Calculated properties

GGA-PBEsol run on Ba2O7Ru2 [Fd-3m] finished: DOS within ~0.4 eV of EF = 0.832 states/eV per atom
GGA-PBEsol run on Ba3CrO9Ta2 [P-3m1], +2% uniaxial strain along [0001], other dimensions held finished: DOS within ~0.4 eV of EF = 0.144 states/eV per atom, spin polarization ratio near the Fermi energy = -70.38 %, maximum spin magnetic moment on a single atom = 2.074 μ_B, total energy per atom referenced to zero strain = 4.838 meV per atom, σ_uniaxial (tensile > 0) = 5.845 GPa
GGA-PBEsol run on KRbLiHgF6 [P4/nmm] finished: DOS within ~0.4 eV of EF = 0.451 states/eV per atom, relative energy vs. F-43m ordering = -1.117 meV per atom
r²SCAN run on Mg3Y2Lu2Co2 [C2/m], C2/m order with 75% unlike pairs finished: DOS within ~0.4 eV of EF = 0.816 states/eV per atom, relative energy vs. P2/m ordering = -7.663 meV per atom
GGA-PBEsol run on VMo3B4 [Cmc21], Cmc21 order with 40% unlike pairs finished: DOS within ~0.4 eV of EF = 0.518 states/eV per atom, relative energy vs. Pm ordering = 3.212 meV per atom
vdW-DF-cx run on AsP3Sc8Se4 [R-3m] finished: DOS within ~0.4 eV of EF = 0.406 states/eV per atom
r²SCAN run on Co3SiU2 [P63/mmc], +3.6% biaxial strain in the (0001) plane, other dimensions held finished: DOS within ~0.4 eV of EF = 1.026 states/eV per atom, spin polarization ratio near the Fermi energy = 24.57 %, maximum spin magnetic moment on a single atom = 1.258 μ_B
GGA-PBEsol run on BiSb3Te6 [C2/c] finished: DOS within ~0.4 eV of EF = 0.586 states/eV per atom, relative energy vs. Imm2 ordering = 2.666 meV per atom
MS0 run on Heusler GaRu2V finished: DOS within ~0.4 eV of EF = 0.201 states/eV per atom
SCAN+rVV10 run on C3Ge3Si8Sn2 [Pm], at 4.5 GPa finished: DOS within ~0.4 eV of EF = 0.103 states/eV per atom
BEEF-vdW run on Al3CrNi2 [P4/mmm], +2% biaxial strain in the (001) plane (remark: not the ground state) finished: DOS within ~0.4 eV of EF = 0.552 states/eV per atom, maximum spin magnetic moment on a single atom = 2.172 μ_B
r²SCAN run on CuSeO3 (copper(II) selenite) [P21/m], on the lattice of AgSeO3 finished: DOS within ~0.4 eV of EF = 0.261 states/eV per atom, spin polarization ratio near the Fermi energy = -58.51 %, maximum spin magnetic moment on a single atom = 0.518 μ_B; vs observed: unstrained CuSeO3 (monoclinic, P21/c): ordered moment = 0.46 μB (for Cu, 1.5 K, neutron diffraction)
AM05 run on BrCu2N [P-6m2] finished: DOS within ~0.4 eV of EF = 0.362 states/eV per atom
OFR2 run on BiInSn [Pnma], +1.5% biaxial strain in the (010) plane finished: DOS within ~0.4 eV of EF = 0.563 states/eV per atom
HSE run on HfMn2Ni9 [P4/mmm], +1.5% uniaxial strain along [100], other dimensions held finished: DOS within ~0.4 eV of EF = 0.238 states/eV per atom, spin polarization ratio near the Fermi energy = -20.57 %, maximum spin magnetic moment on a single atom = 3.991 μ_B
HISS run on Cu13Pd2 [P-1] finished: DOS within ~0.4 eV of EF = 0.232 states/eV per atom
LDA (VWN) run on Sc2Ir4SnGe [P4/nmm] (remark: doubtful) finished: DOS within ~0.4 eV of EF = 0.203 states/eV per atom
GGA-PBEsol run on B5Ga3N6Sb2 [Pm], at 7.5 GPa finished: DOS within ~0.4 eV of EF = 0.134 states/eV per atom
r²SCAN+rVV10 run on Ge5Te6 [R-3m] finished: DOS within ~0.4 eV of EF = 0.453 states/eV per atom
TM run on MnO4 [P2/m], no spin finished: DOS within ~0.4 eV of EF = 0.660 states/eV per atom
LDA run on CuMnZr2 [Immm] finished: DOS within ~0.4 eV of EF = 0.925 states/eV per atom
r²SCAN run on Co3Mn2Ni3Pt4 [P2/m], +4.5% biaxial strain in the (001) plane finished: DOS within ~0.4 eV of EF = 0.814 states/eV per atom, spin polarization ratio near the Fermi energy = -56.27 %, maximum spin magnetic moment on a single atom = 3.725 μ_B
r²SCAN run on C3N4Ti5Zr2 [R3m], +2.4% biaxial strain in the (0001) plane, other dimensions held finished: DOS within ~0.4 eV of EF = 0.328 states/eV per atom, total energy per atom referenced to zero strain = 22.39 meV per atom, average in-plane stress (σxx + σyy)/2 (tensile > 0) = 13.72 GPa
LDA run on CGe2Si11 [Imm2] finished: DOS within ~0.4 eV of EF = 0.065 states/eV per atom